Simulation summary

## ordered Al₀.₇₅Ga₀.₂₅Te (space group I422)
PET-OMat-S (machine-learned potential) results
cell volume per atom: 28.8 Å^3/atom

## InGa2AlO6 (space group Cm), neutral Ga vacancy (site 1 of 2), 30-atom cell
GGA-PBEsol results
avg. 1NN radial relaxation around the defect (+ outward, − inward): 0.202 angstrom
maximum atomic displacement in the host lattice: 0.487 angstrom

## Ni1 Pt2 Te3 (space group C2/m)
MACE-MPA-0 (machine-learned potential) results
bulk modulus K: 48 GPa

## Cd1 Cl6 Ti1, Nb-for-Ti substitution (NbTi) in a sheet, substitution level 1/4
HSE06 results
calculated max. energy gap near EF: 2.311 eV
calculated energy of the lowest unoccupied state relative to the highest occupied state: 0.992 eV
total magnetic moment per cell: 1 μ_B
largest local magnetic moment (spin contribution): 0.743 μ_B

## ordered GaSe₀.₂₅S₀.₇₅ (space group P1)
PBE+D3(BJ) results
cell length a: 3.662 angstrom
b: 6.338 angstrom
unit-cell parameter c: 8.061 angstrom

## γ-InSe (space group R3m), 2D slab, thickness of 2 layers
LDA results
ionization potential: 5.70 eV

## F6 K2 Zr1 (space group C2/c)
GGA-PBE results
cell volume per atom: 15.3 Å^3/atom
experiment: volume = 14.49 Å³/atom (295 K, diffraction)

## Pb6SeS5 (space group C2/m), (010) surface, 6.4 Å film
optB88-vdW results
calculated Eg: 0.00 eV

## N3 Nb2 Ta1 (space group P-62m)
GGA-PBEsol results
mean density of states in a window of roughly ±0.4 eV centred on EF: 0.201 states/eV per atom

## Al1 B2 Ga3 P6 (space group Pm), neutral P antisite on the Ga site (PGa) (site 2 of 3), 24-atom supercell, referenced to the pure elements
GGA-PBE results
defect formation enthalpy ΔHf: 1.94 eV

## LuGa3 (space group Pm-3m), Ta substituting for Lu, 25% Ta
GGA-PBEsol results
remark: doubtful: the k-mesh, or the interpolation on it, may be too coarse
mean density of states in a window of roughly ±0.4 eV centred on EF: 0.332 states/eV per atom

## InS (space group R3m), sheet, 4 layers
LDA results
EA: 5.25 eV

## Al2 O3 (space group R-3)
HSE06@PBE results
calculated max. energy gap near EF: 7.746 eV
calculated energy of the lowest unoccupied state relative to the highest occupied state: 7.746 eV
experiment: Al2 O3 (phase not stated): band gap = 8.85 eV (perpendicular orientation)

## Nb1 Se1 Te1 (space group Cm)
PBE+D3(BJ) results
cell length a: 14.29 angstrom
b: 3.497 angstrom
unit-cell parameter c: 8.859 angstrom

## Zn2SeTe (space group R3m), Sb substituting for Se, 1 in 7
PET-OMat-S (machine-learned potential) results
substitution energy E_sub: 1.70 eV

## rock salt ZrN (001), film thickness 13.8 Å
r²SCAN results
mean density of states in a window of roughly ±0.2 eV centred on EF: 0.284 states/eV per atom

## ScInAlN3 (space group Imm2)
LAK results
calculated smallest direct gap: 2.891 eV

## wurtzite AlAs (10-10) (space group P6₃mc), film thickness 10.4 Å
LDA results
remark: doubtful: it includes the strain energy of another functional's geometry
E_surf: 0.81 J m⁻²

## Br4 Cl2 Rb2 Sn1 (space group I4/mmm)
GGA-PBEsol results
remark: doubtful
directionally averaged hole effective mass (harmonic mean): 0.999 m₀

## ordered GaAs₀.₇₅Sb₀.₂₅ (010) (space group Cm), film thickness 6.1 Å
GGA-PBEsol results
mean nearest-neighbor separation: 2.472 angstrom
z_max − z_min of the slab's atomic positions: 4.829 angstrom
shortest nearest-neighbor distance: 2.421 angstrom

## In3PAs2 (space group P3m1), neutral P vacancy, 24-atom cell
GGA-PBE results
remark: doubtful: the moment doesn't fit the electron count, so bands are partly filled on this k-mesh
total magnetic moment per cell: 0.758 μ_B
largest local magnetic moment (spin contribution): 0.052 μ_B

## Al2 C1 Te1, (11-20)-oriented slab, approximately 7 Å thick, indexed in the ordered unit cell, with S on the outermost Te sites
HSE06 results
EA: 3.78 eV

## Janus SnSSe, 2D slab, thickness of 4 layers
LDA results
remark: doubtful
EA: 5.40 eV

## Al1 Sc2 Zn1 (space group Fm-3m)
BLYP results
mean density of states in a window of roughly ±0.2 eV centred on EF: 0.622 states/eV per atom
average Fermi velocity: 3.262 10⁵ m/s